Formula; Symmetry; Case; Functional; Remark; Mean atomic volume [Å³ per atom]; experimental value
2H-WSe2; -; uniaxial strain ∥ [11-20]: -3%; r²SCAN+D3(BJ); -; 20.1; unstrained WSe2 (P63/mmc): volume 20.26 Å³/atom (diffraction)
YbNi4Zn; F-43m, no. 216; -; BEEF-vdW; -; 13.7; -
YPdZn4; R3m, no. 160; -; SG4; -; 16.3; -
CdHg5S2Se4; P1; -; r2SCAN meta-GGA; -; 28.2; -
CdZn4S2Te3; R3m, no. 160; -; Stillinger-Weber (force field); -; 25.9; -
MnFeGa2; P4/mmm; -; HISS; doubtful: it relaxed to a cell whose proportions differ from the given one's by over 8%; 14.7; -
ordered Ga0.4Al0.6Sb; I-4m2, no. 119; -; HISS; -; 28.7; -
Cr2AlC; C2/m, no. 12; -; MS-PBEl; doubtful; 11.3; -
1T-MnSe2; -; +0.75% (0001) biaxial strain; rVV10; -; 21.3; unstrained MnSe2 (Pa-3): volume 22.02 Å³/atom (diffraction)
2H-BaNiO3; -; +1.5% (10-10) biaxial strain; r²SCAN+rVV10; -; 13.3; unstrained BaNiO3 (P63/mmc): volume 13.20 Å³/atom (diffraction)
vacancy-ordered double perovskite Cs2PbCl6; Fm-3m, no. 225; -; PET-MAD-S 1.6 (machine-learned potential); -; 32.5; volume 31.39 Å³/atom (diffraction)
BaLa2Se3; P-3m1, no. 164; -; optB88-vdW; -; 31.0; -
Si5C; Imm2; at 1.5 GPa; HSE06 hybrid DFT; -; 16.1; -
MgSeO4; I-4, no. 82; +0.75% (001) biaxial strain; SevenNet-l3i5+D3(BJ) (machine-learned potential); -; 18.4; -
ScIn2AlN4; Amm2; at 10 GPa; r2SCAN meta-GGA; -; 13.1; -
BeZnSi2Sb4; I-4, no. 82; -; SCAN0; -; 25.4; -